At the GGA-PBEsol level, Ba2CaWS6 (I4/m) shows a cell volume per atom of 24 Å^3/atom. At the GGA-PBEsol level, NbTaRuCo5 (Pmm2) (2.5 GPa) shows a cell volume per atom of 12 Å^3/atom. At the GGA-PBEsol level, PdNi3SiGe3 (Pm) shows a cell volume per atom of 14 Å^3/atom. At the rigid-ion Morse (force field) level, ZrSi2O6 (C222) (-2% [100] uniaxial strain) shows a cell volume per atom of 18 Å^3/atom. According to PET-OMAD-S (machine-learned potential), La5Sb3 (P63/mcm) has a cell volume per atom of 32 Å^3/atom. According to DFT-LDA, ZrMoRu2N2 (P4mm) (8 GPa) has a cell volume per atom of 12 Å^3/atom. At the GGA-PBEsol level, CdZn2S2Se (P3m1) ((0001) in-plane biaxial strain of -2.4%) shows a cell volume per atom of 21 Å^3/atom. At the SevenNet-l3i5 (machine-learned potential) level, La2ScRuO6 (P4/mmm) shows a cell volume per atom of 13 Å^3/atom. According to GGA-PBE, Ta5P6 (P63/mcm) has a cell volume per atom of 17 Å^3/atom. According to GGA-PBE, wurtzite ZnO (P63mc) (-0.5% uniaxial strain along [0001]) has a cell volume per atom of 12 Å^3/atom. As measured, unstrained ZnO (P63mc) has a volume of 11.90 Å³/atom (298 K, diffraction). At the PET-MAD-S 1.6 (machine-learned potential) level, SnGe (R3m) shows a cell volume per atom of 29 Å^3/atom. According to SevenNet-0 (machine-learned potential), Nb2Mo2CN3 (P2/m) has a cell volume per atom of 11 Å^3/atom.